DFT results

* IrSb2 (space group P21/c): the RPA on the bulk modulus (on r2SCAN's orbitals) bulk modulus by the RPA 124 GPa
* CaAg2Cd9 (110) (space group I41/amd): r2SCAN surface energy 0.70 J/m²
* HgBeTe2 (space group I-42d), carriers: electrons: PBEsol, with HSE06's band energies electron mobility from full matrix elements, along the best axis 220 cm²/(V s), electron mobility in the basal plane, where the crystal is tetragonal, trigonal or hexagonal 220 cm²/(V s), weighted electron mobility, the mobility times the density-of-states mass to the power 3/2 45 cm²/(V s), momentum relaxation time of electrons 32 fs, size of the Seebeck coefficient with 10¹⁸ electrons per cm³, by that model 390 μV/K, electrons' density-of-states mass on HSE06's bands 0.40 mₑ
* Li2Nd3In4 (space group C2/m): r2SCAN bulk modulus 50 GPa
* Al4SiC4 (space group P63mc): r2SCAN volume 11.2 Å³ per atom; vs expt.: volume = 11.20 Å³/atom (298 K, diffraction)
* LuMn2Ge2 (space group I4/mmm): r2SCAN largest atomic moment 3.45 μB, magnetisation 0.00 T, size of the spin polarisation at Fermi level 0.00 %, lead of parallel spins over the best other order -34.9 meV per magnetic atom; vs expt.: ordered moment = 2.32 μB (polycrystal, for Mn, 2 K, neutron powder diffraction)
* D03-ordered triiron aluminide: OFR2 largest atomic moment 2.42 μB, magnetisation 1.54 T, size of the spin polarisation at Fermi level 44 %, lead of parallel spins over the best other order 49 meV per magnetic atom; vs expt.: ordered moment = 1.5 μB (for Fe), saturation magnetisation = 1.1 T (293 K)
* Ag3P11 (001) (space group Cm): r2SCAN surface energy 0.49 J/m²
* CsSb5Te8 (20-1) (space group C2/m): r2SCAN+rVV10 ionization energy 4.01 eV
* zinc-blende manganese monotelluride: r2SCANh volume 31.9 Å³ per atom; vs expt.: MnTe (P63/mmc): volume = 25.08 Å³/atom (diffraction)
* Cu2B2Se3S (space group C2): HSE06 calculated least direct gap 2.36 eV
* CaCuO2 (space group Cmmm): r2SCAN+U largest atomic moment 0.58 μB, magnetisation 0.00 T, lead of parallel spins over the best other order -122 meV per magnetic atom; vs expt.: CaCuO2 (P4/mmm): ordered moment = 0.51 μB (for Cu)
* Ag2CdGeTe2Se2 (space group C2): r2SCAN+rVV10 volume 28.5 Å³ per atom
* La2CCl (space group R-3m): r2SCAN magnetic moment 0.00 μB per atom
* CdBeO2 (space group I-42d): G0W0 with the Wannier-Mott model (from r2SCAN) (remark: estimated for the indirect exciton, with the direct one at 3.31 eV, and with the binding by the Wannier-Mott model) calculated optical gap by G0W0 and the Bethe-Salpeter equation 3.20 eV
* Na3LiS4 (space group P-6m2): r2SCAN+rVV10 volume 20.4 Å³ per atom
* Ti4CN (space group P21/c), (001) surface: r2SCAN surface energy 2.79 J/m²
* Fe2Ga (space group Pnma): r2SCAN magnetic moment 1.67 μB per atom
* Mg2FeO2(BO3) (space group Pbam): HSE06 formation energy -2.49 eV per atom
* α-niobium hemicarbide (101) (space group Pnma): r2SCAN work function 3.63 eV
* RbNaPbO3 (space group C2/c): r2SCAN+rVV10 density 5.95 g/cm³, energy above competing phases 36 meV/atom, cohesive energy 3.68 eV/atom
* Pr4CuS3 (space group I4/mmm): r2SCAN bulk modulus 79 GPa
* β-dinickel diphosphate: r2SCAN+U volume 10.5 Å³ per atom; vs expt.: Ni2P2O7 (P21/c): volume = 10.71 Å³/atom (diffraction)
* Rb2KZn2F7 (space group I4/mmm): HSE06 calculated band gap 6.61 eV
* Cu2BeGeTe4 (space group I-4): HSE06+D3 calculated band gap 0.86 eV
* FePd5As (space group P4/mmm): r2SCAN bulk modulus 172 GPa
* CaCd2As2 (space group P-3m1): r2SCAN+rVV10 shear modulus 34 GPa, Young's modulus 85 GPa
* RbTl2GeS3 (space group C2/m): r2SCAN+rVV10 formation energy -0.71 eV per atom
* HfVI6 (space group P-31m): PBEsol+DMFT at 600 K, paramagnetic largest instantaneous local moment along one axis by DMFT 3.15 μB, paramagnet's largest lasting local moment along one axis by DMFT 3.01 μB, gap of the paramagnet by DMFT 1.37 eV
* Cu2GeTeS2 (space group Cc): r2SCAN formation energy -0.30 eV per atom
* Ba2LaRuO6 (space group C2/m): r2SCAN formation energy -2.67 eV per atom
* Mg4VO5 (space group I4/mmm): r2SCAN+U shear modulus 129 GPa, Young's modulus 310 GPa